DFT results

[r²SCAN] hexagonal HfN2Nb [P-6m2]: elastic constant C13 = 149.0 GPa, elastic constant C33 = 609.7 GPa, elastic constant C44 = 141.2 GPa, Drude plasma energy (mean over directions) = 4.282 eV, Drude plasma energy (in the basal plane) = 3.584 eV, Drude plasma energy (along c) = 5.415 eV
[PBEsol] tetragonal AgCu2Rh [P4/mmm]: elastic constant C13 = 168.2 GPa, elastic constant C33 = 215.8 GPa, elastic constant C44 = 107.8 GPa, Drude plasma energy (mean over directions) = 5.735 eV, Drude plasma energy (in the basal plane) = 5.875 eV, Drude plasma energy (along c) = 5.446 eV
[PBEsol] D022 niobium trialuminide [I4/mmm]: elastic constant C13 = 50.39 GPa, elastic constant C33 = 284.8 GPa, elastic constant C44 = 110.2 GPa, Poisson's ratio (Hill average) = 0.176, longitudinal speed of sound in a polycrystal = 7.810 km/s, transverse speed of sound in a polycrystal = 4.897 km/s
[r²SCAN] tetragonal Ir3Ti [I4/mmm]: elastic constant C13 = 221.4 GPa, elastic constant C33 = 505.9 GPa, elastic constant C44 = 223.6 GPa, Drude plasma energy (mean over directions) = 5.046 eV, Drude plasma energy (in the basal plane) = 5.018 eV, Drude plasma energy (along c) = 5.103 eV
[PBEsol] gamma titanium monoaluminide: elastic constant C13 = 91.48 GPa, elastic constant C33 = 176.9 GPa, elastic constant C44 = 121.0 GPa, Poisson's ratio (Hill average) = 0.248, longitudinal speed of sound in a polycrystal = 7.440 km/s, transverse speed of sound in a polycrystal = 4.306 km/s; vs measured: TiAl (γ, P4/mmm): Poisson's ratio = 0.238
[LDA] tetragonal Hg2Pd [P4/mmm]: elastic constant C13 = 96.63 GPa, elastic constant C33 = 173.4 GPa, elastic constant C44 = 43.83 GPa, Poisson's ratio (Hill average) = 0.369, longitudinal speed of sound in a polycrystal = 3.236 km/s, transverse speed of sound in a polycrystal = 1.474 km/s
[PBEsol] K2MgI4 [I4/mmm]: elastic constant C13 = 9.22 GPa, elastic constant C33 = 28.21 GPa, elastic constant C44 = 2.70 GPa, Poisson's ratio (Hill average) = 0.337, longitudinal speed of sound in a polycrystal = 2.491 km/s, transverse speed of sound in a polycrystal = 1.236 km/s
[PBEsol] 4H-gold: elastic constant C13 = 143.3 GPa, elastic constant C33 = 226.8 GPa, elastic constant C44 = 20.18 GPa, Poisson's ratio (Hill average) = 0.426, longitudinal speed of sound in a polycrystal = 3.328 km/s, transverse speed of sound in a polycrystal = 1.194 km/s; vs measured: Au (Fm-3m): longitudinal speed of sound = 3240 m/s (293 K, hard-drawn), transverse speed of sound = 1.2 km/s (polycrystal, 295 K); Au (phase not stated): Poisson's ratio = 0.42 (rolled, annealed)